| Compound | Space group | System | lab value | Theory | Remark | Result |
|---|---|---|---|---|---|---|
| beta′-AgZn | Pm-3m | - | - | PBEsol | without LO-TO splitting | highest-frequency Γ mode without LO–TO splitting 161 1/cm |
| ordered In0.5Ga0.5S | #160 | -1% (0001) biaxial strain | - | HSE06@PBE | - | computed smallest valence-to-conduction band gap at the same k-point 1.897 eV |
| B4N3As | #8 | - | - | r2SCAN | - | computed band-gap energy 0.27 eV |
| MgCu2-type BaRh2 | - | - | - | MACE-MPA-0 (machine-learned potential) | - | average volume per atom 20.8 Å3/atom |
| BiSb3SeTe5 | #8 | -3% biaxial strain parallel to (001), zero out-of-plane strain | - | r²SCAN+D3(BJ) | - | strain energy per atom 19.43 meV per atom; mean in-plane normal stress in the tension-positive convention -3.403 GPa |
| Ag | Im-3m | - | Ag (Fm-3m): volume 16.87 Å³/atom (diffraction) | PBEsol | - | average volume per atom 16.7 Å3/atom |
| Co3RuSi8 | Cmmm | - | - | PBEsol | - | N(E) within ~0.4 eV of EF 0.397 states/eV per atom |
| ordered Ta0.5Nb0.5N | #44 | +1.5% (001) biaxial strain | - | PET-MAD-S 1.6 (machine-learned potential) | - | average volume per atom 11.1 Å3/atom |
| ordered Sn0.75Ge0.25O2 | #12 | -1.6% [010] uniaxial strain | - | PBEsol | - | conduction-band effective mass 0.19 m0 |
| InCrO3 | #33 | nonmagnetic calculation | - | TPSS | doubtful: it includes the strain energy of another functional's geometry | energy referenced to the state obtained from a ferromagnetic (FM) initial guess 1548 meV per Cr atom |
| InSe | - | 2D form | - | LDA | - | computed smallest valence-to-conduction band gap at the same k-point 1.317 eV |
| HfZrSnO6 | #156 | - | - | MACE-MPA-0 (machine-learned potential) | - | minimum optical phonon frequency ω_min at the Γ point (imaginary modes negative) 96.10 1/cm |